compound; space group; system; theory; remark; result; lab value
BeMgO2; No. 33; -; r²SCAN; -; net magnetic moment μ 0.00 μB/atom; -
TiIn8Sc7Se16; No. 12; -; HSEsol; -; net magnetic moment μ 0.03 μB/atom; -
Sn6Fe6Lu; No. 191; -; r²SCAN; -; "max. atomic moment 2.71 μ_B; magnetisation μ0M 0.00 T; abs((N_↑ − N_↓)/(N_↑ + N_↓)) at EF 0.00 %; ferromagnetic stabilization energy relative to the lowest competing magnetic order -9 meV per magnetic atom"; -
ScBiTe3; No. 160; -; r²SCAN with spin-orbit coupling; -; electronic band gap Eg at the r²SCAN+SOC level 0.00 eV; -
Cd3B2O6; No. 2; -; r²SCAN; -; cell volume per atom 12.2 Å3/atom; Cd3B2O6 (Pnnm): volume 11.70 Å³/atom (290 K, diffraction)
CoNiO3; No. 148; -; r²SCAN; -; "G-modulus 112 GPa; E-modulus 290 GPa"; -
Mn4Ni15Pd; P4/mmm; (115) surface, slab: large; RPBE; -; "Ead of H using RPBE -0.49 eV; RPBE adsorption energy of CO -1.613 eV; relative adsorption energy Ead(H) − Ead(CO) at the RPBE level 1.12 eV"; -
Ca4Ru6O19; I23; j: 0.89, double counting: following, kelvin: 600; r²SCAN+DMFT at 600 K with J = 0.89 eV; -; share of the density of states projected onto magnetic ions at the poorer gap edge in dynamical mean-field theory (0 if there is no gap or a wide band sets it) 46 %; -
NbZr2Ge2 (001); No. 127; slab: large; r²SCAN; -; DFT-r2SCAN OH adsorption energy -2.93 eV; -
Ga9Pd2Sr3 (031); No. 71; -; r²SCAN+rVV10; -; surface energy per unit area 1.02 J/m^2; -
In3AsS3; No. 8; -; r²SCAN; -; cell volume per atom 26.8 Å3/atom; -
Y5C; No. 166; -; r²SCAN; -; bulk modulus B 49 GPa; -
Ti3Sc2O9; No. 12; gap: HSE06, wavelength: 589, thickness: 500; r²SCAN+rVV10 with independent particles and HSE06's gap, at 589 nm; -; "sub-direct-gap refractive index n(589 nm) 2.37; birefringence at 589 nm (if below the direct band gap) 0.136"; -
Ga3Zn9Mo2; No. 164; -; r²SCAN+rVV10; -; net magnetic moment μ 0.00 μB/atom; -
kesterite ZnAg2SiSe4 (101); -; -; r²SCAN+rVV10; perhaps lowered by a distortion; surface energy per unit area 0.50 J/m^2; -
AlRbS3; No. 9; -; HSE; -; net magnetic moment μ 0.00 μB/atom; -